alpha-CdP2: calculated and measured properties

Volume. Calculations give 23.65 Å³/atom with MACE-MPA-0 (machine-learned potential), 22.13 Å³/atom with PBEsol+D3(BJ), 23.94 Å³/atom with rev-vdW-DF2, 22.85 Å³/atom with PBEsol, 23.7 Å³/atom with MS-PBEl, 24.02 Å³/atom with SevenNet-l3i5 (machine-learned potential), 22.19 Å³/atom with LDA, 22.44 Å³/atom with HSE06+D3, 22.74 Å³/atom with HSEsol, 23.86 Å³/atom with PBE, 23.39 Å³/atom with r2SCAN, 22.97 Å³/atom with PET-OMat-S+D3(BJ) (machine-learned potential), 23.46 Å³/atom with HSE06 and 23.09 Å³/atom with r2SCAN+rVV10. Measurements give 23.07 Å³/atom (diffraction).

Density. Calculations give 4.14 g/cm³ with r2SCANh, 4.13 g/cm³ with r2SCAN, 4.224 g/cm³ with PBEsol, 4.03 g/cm³ with PBE, 4.18 g/cm³ with r2SCAN+rVV10, 4.3 g/cm³ with HSE06+D3, 4.11 g/cm³ with HSE06 and 4.24 g/cm³ with HSEsol. Experiment gives 4.19 g/cm³ (α, single crystal, directly measured density) and 4.18 g/cm³ (α, single crystal, X-ray).